First-principles data

formula	space group	functional	result	experimental value
Ga2InRb	Imm2	r²SCAN	enthalpy of formation -0.22 eV atom⁻¹	-
CsCl-type TlF	Pm-3m	HSE	average volume per atom 19.8 Å³/atom	TlF (Pma2): volume 21.63 Å³/atom (diffraction)
Co3Li4O7	Cm	r²SCAN+U	magnetic moment 0.00 Bohr magnetons per atom	-
HgCdS2	R3m	r²SCAN+rVV10	modulus of rigidity (G) 15 GPa; elastic modulus 40 GPa	-
FeV3	Pm-3n	r²SCAN	enthalpy of formation -0.07 eV atom⁻¹	-
CsUO3Cl	P21/m	r²SCAN	bulk elastic modulus 25 GPa	-
KCuHgC3N3	C2/m	r²SCAN+rVV10	computed bandgap 2.17 eV	-
fluorite-type BaCl2	-	r²SCAN+rVV10	magnetic moment 0.00 Bohr magnetons per atom	-
MnLa2As2S	Cmcm	r²SCAN	largest atom-resolved magnetic moment 3.98 μB; saturation magnetization 0.00 T; magnitude of the spin polarization at the Fermi level 0.0 %; lowest energy among non-FM spin configurations, referenced to FM -391 meV per magnetic atom	-
BaSr2Ca4Hg	P4/mmm	r²SCAN	magnetic moment 0.00 Bohr magnetons per atom	-
FeMnLiCl6	C2	r²SCAN+U	enthalpy of formation -1.41 eV atom⁻¹	-
NiTa2Se7	C2/m	r²SCAN	average volume per atom 22.8 Å³/atom	-
SnPt2Tb2	P4/mbm	GGA-PBE	enthalpy of formation -1.12 eV atom⁻¹	-
VLiF3	Fddd	the learned potential PET-OMATPES	relative energy ΔE of the lowest-energy competitor found (crystal = 0, energies and relaxed geometries from the same ML force field) -31 meV atom⁻¹	-
MnCrO3(OH)	P21	r²SCAN+U	enthalpy of formation -1.85 eV atom⁻¹	-
NbK2SbO6	Fm-3m	GGA-PBE	modulus of rigidity (G) 112 GPa; elastic modulus 273 GPa	-